Computed values

Task: estimate the PET-MAD-S 1.6 (machine-learned potential) result for ZrN (Fm-3m) (on the lattice of NbN) (remark: without LO-TO splitting).
Answer: highest Γ-point phonon frequency 581 cm⁻¹

Q: What does PET-OMat-S (machine-learned potential) give for tetragonal BaNi2GeSi (I4mm) (remark: without LO-TO splitting)?
A: The highest Γ-point phonon frequency is 350 cm⁻¹.

Q: What does DFT (LDA) give for CsCl-type PdLi (+2% (001) biaxial strain) (remark: without LO-TO splitting)?
A: The highest Γ-point phonon frequency is 402 cm⁻¹.

Task: estimate the DFT (LDA) result for tetragonal SnBiSbSe4 (I-4m2) (remark: without LO-TO splitting).
Answer: highest Γ-point phonon frequency 138 cm⁻¹

Q: What does DFT-PBEsol give for trigonal InAlAsSb (P3m1) (+0.75% (10-10) biaxial strain) (remark: without LO-TO splitting)?
A: The highest Γ-point phonon frequency is 335 cm⁻¹.

Experiment gives InSb (zinc blende, F-43m) a highest zone-centre phonon of 180 cm⁻¹ (Raman spectroscopy).
Q: What does DFT-PBEsol give for wurtzite indium(III) antimonide (remark: without LO-TO splitting)?
A: The highest Γ-point phonon frequency is 175 cm⁻¹.

Task: estimate the PET-OMat-S (machine-learned potential) result for NbCu (R-3m) (remark: without LO-TO splitting).
Answer: highest Γ-point phonon frequency 221 cm⁻¹

Q: What does DFT-PBEsol give for L10 NiCu (P4/mmm) (remark: without LO-TO splitting)?
A: The highest Γ-point phonon frequency is 289 cm⁻¹.

Task: estimate the MEAM (force field) result for trigonal iron palladium (FePd) (P3m1) (remark: without LO-TO splitting).
Answer: highest Γ-point phonon frequency 224 cm⁻¹

Task: estimate the DFT-PBEsol result for TaWO4 (Cmmm) (remark: without LO-TO splitting).
Answer: highest Γ-point phonon frequency 726 cm⁻¹

Task: estimate the PET-OMAD-S (machine-learned potential) result for NbVSe5 (Pmn21) (remark: doubtful: it relaxed to a cell whose proportions differ from the given one's by over 8%; without LO-TO splitting).
Answer: highest Γ-point phonon frequency 327 cm⁻¹

Task: estimate the PET-OMat-S (machine-learned potential) result for Co3PtSi4 (R3) (remark: without LO-TO splitting).
Answer: highest Γ-point phonon frequency 394 cm⁻¹